Computed values

Crystal	Symmetry	Case	Functional	Remark	Enthalpy of formation [eV per atom]	experiment
PdIrCo₃	No. 10	-	RPBE	doubtful: it includes the strain energy of another functional's geometry	0.1	-
B₃As₂Sb	No. 156	-	revTPSS	doubtful: it includes the strain energy of another functional's geometry	0.2	-
Sb₂SeTe₂	No. 8	-	LDA	doubtful: it includes the strain energy of another functional's geometry	-0.1	-
ordered SiAs₀.₅P₀.₅	-	two-dimensional structure	PET-OMAD-S (machine-learned potential)	-	-0.1	-
Al5Cu4Ni	C2/m	-	PBE	-	-0.3	-
ordered LiCl₀.₆Br₀.₄	No. 166	-	PBE	doubtful: it includes the strain energy of another functional's geometry	-1.8	-
2H-TaS2	P63/mmc	-	MACE-MPA-0 (machine-learned potential)	doubtful: it includes the strain energy of another functional's geometry	-1.0	formation enthalpy -354 kJ/mol (powder, Kubaschewski's thermochemical tables)
Ta₂PdS₆	No. 12	-	PET-MAD-S 1.6 (machine-learned potential)	doubtful: it includes the strain energy of another functional's geometry	-1.0	-